Calculated properties

When Sn substituting for As in zinc-blende aluminium arsenide (sublattice concentration 1/16) is calculated with WC, the calculated widest gap near the Fermi level is 0.861 eV and the calculated gap between filled and empty levels is 0.000 eV. Experiment gives undoped AlAs (F-43m) a band gap of 2.2 eV (298 K).

We ran GGA-PBEsol on a neutral vacancy on the Zn sublattice (site 2 of 4) in trigonal MgZn2O3 (P3m1) (36-atom host supercell) (remark: doubtful: the moment doesn't fit the electron count, so bands are partly filled on this k-mesh) and found that its calculated widest gap near the Fermi level is 1.316 eV and its calculated gap between filled and empty levels is 0.000 eV. Experiment gives MgZn2O3 (alloy, P63mc) a band gap of 3.99 eV (film, optical transmission).

When monoclinic ordered Ge0.25Si0.75O2 (C2) is calculated with PBE0@PBE, the calculated widest gap near the Fermi level is 7.607 eV and the calculated gap between filled and empty levels is 7.607 eV.

We ran GGA-PBEsol on a neutral P vacancy (site 2 of 5) in a sheet of Ge5SiAsP5 (36-atom cell) and found that its calculated widest gap near the Fermi level is 0.554 eV and its calculated gap between filled and empty levels is 0.000 eV.

When triclinic Bi3Sb3Se4Te5 (P1) is calculated with HSE06 hybrid DFT, the calculated widest gap near the Fermi level is 0.660 eV and the calculated gap between filled and empty levels is 0.660 eV.

We ran GGA-PBE on orthorhombic Cs2SiAsP (Ima2) and found that its calculated widest gap near the Fermi level is 1.228 eV and its calculated gap between filled and empty levels is 1.228 eV.

When Cl substituting for O (site 1 of 3) in trigonal ScLuAl2O6 (P-3m1) (sublattice concentration 1/18) is calculated with r2SCAN meta-GGA, the calculated widest gap near the Fermi level is 4.258 eV and the calculated gap between filled and empty levels is 0.000 eV.

We ran HSE06@PBE on In substituting for Ga (site 2 of 2) in orthorhombic ordered Ga0.75Al0.25As (Pmm2) (sublattice concentration 1/12) and found that its calculated widest gap near the Fermi level is 1.375 eV and its calculated gap between filled and empty levels is 1.375 eV. Experimentally, Ga0.75Al0.25As (alloy, F-43m) has a band gap of 1.81 eV (film, 300 K, direct, reflectivity).